## In2Ga2As3Bi [P3m1, No. 156]
vdW-DF-cx results
DOS near E_F (about ±0.2 eV): 0.104 states/eV per atom

## rocksalt LaAs [Fm-3m, No. 225]
GGA-PBEsol results
bulk modulus B_0: 71 GPa
measured: bulk modulus 92 GPa

## Ti4AlCN4 [R3m, No. 160]
PW91 results
formation energy from the elements: -1.6 eV atom⁻¹

## β-PbO [Pbcm, No. 57]
PBE+D3(BJ) results
volume per atom: 19 Å³ per atom
measured: volume 19.30 Å³/atom (diffraction)

## barium calcium molybdenum oxide (Ba2CaMoO6) [Fm-3m, No. 225]
HSE06@PBE results
calculated E_gap: 3.9 eV

## tin silicide (Sn3Si5) [Cm, No. 8], under uniaxial strain of -3.6% in the [100] direction
LDA results
remark: doubtful
DOS near E_F (about ±0.4 eV): 0.124 states/eV per atom

## iron nickel boride (FeNiB2) [Pmn2_1, No. 31], under uniaxial strain of -1.5% in the [100] direction
GGA-PBE results
DOS near E_F (about ±0.2 eV): 0.495 states/eV per atom
energy difference ΔE with respect to the unstrained lattice: 1.593 meV per atom
uniaxial stress σ (positive in tension): -3.030 GPa

## silver vanadium oxide (Ag3VO4) [C2/c, No. 15], -1.5% (001) biaxial strain
GGA-PBEsol results
volume per atom: 14 Å³ per atom
measured: unstrained Ag3VO4 (C2/c): volume 14.55 Å³/atom (153 K, diffraction)

## GaAlNSb [R3m, No. 160]
PBE+D3 results
DOS near E_F (about ±0.2 eV): 0.303 states/eV per atom
mean Fermi speed: 5.309 10⁵ m/s

## Ge2Ga2Se5 [P-3m1, No. 164], under 6 GPa
LDA results
calculated E_gap: 0.0 eV

## Hg4Zn4S7Se [P3m1, No. 156], -4.5% strain along [0001], no Poisson relaxation
r²SCAN+D4 results
remark: doubtful: it includes the strain energy of another functional's geometry
energy difference ΔE with respect to the unstrained lattice: 1.641 meV per atom

## yttrium aluminum nitride (YAlN2) [P3m1, No. 156]
AM05 results
volume per atom: 14 Å³ per atom

## Sn2Ge2Se3Te [P4/mmm]
LDA results
formation energy from the elements: -0.2 eV atom⁻¹

## scandium tantalum oxide (ScTaO4) [P-4m2, No. 115]
RPBE results
formation energy from the elements: -2.8 eV atom⁻¹

## ScAlBN3 [P-3m1]
HSE06 results
calculated E_gap: 0.0 eV

## rock-salt ZrN [Fm-3m]
revPBE results
DOS near E_F (about ±0.2 eV): 0.341 states/eV per atom
mean Fermi speed: 10.00 10⁵ m/s

## TaMoS3Te [P3m1, No. 156]
optB88-vdW results
DOS near E_F (about ±0.2 eV): 0.440 states/eV per atom

## zirconium iron germanide (Zr2Fe3Ge) [P6_3/mmc, No. 194], -2.4% (0001) biaxial strain
LDA results
DOS near E_F (about ±0.4 eV): 0.790 states/eV per atom
spin polarization P close to the Fermi level: -11.79 %
largest atomic spin magnetic moment: 1.328 μB
energy difference ΔE with respect to the unstrained lattice: 19.87 meV per atom
mean in-plane stress σ_∥ (positive = tensile): -9.907 GPa

## AgCu4 intermetallic [C2/m, No. 12]
MACE-MPA-0 (machine-learned potential) results
volume per atom: 13 Å³ per atom

## AlB3P4 [P-43m, No. 215], under uniaxial strain of +1.5% in the [111] direction
GFN1-xTB (tight binding) results
energy difference ΔE with respect to the unstrained lattice: 2.102 meV per atom
uniaxial stress σ (positive in tension): 3.119 GPa

## rubidium zinc fluoride (RbZnF3) [Pm-3m, No. 221], in the unit cell of RbCdF3
r²SCAN results
mean distance to the closest neighbouring atom: 2.391 Å
avg. NN distance at the Zn site (6 neighbors): 2.208 Å

## lithium tantalum niobium oxide (Li2TaNbO6) [C2, No. 5], under uniaxial strain of +1% in the [001] direction
GGA-PBEsol results
average electron effective mass: 1.94 m₀

## Hg4SnSe4Te [R3m, No. 160]
GGA-PBE results
remark: doubtful
lattice parameter c: 51.23 Å

## Ca3Cu3SbPAs [P-6, No. 174]
MACE-MPA-0 (machine-learned potential) results
bulk modulus B_0: 61 GPa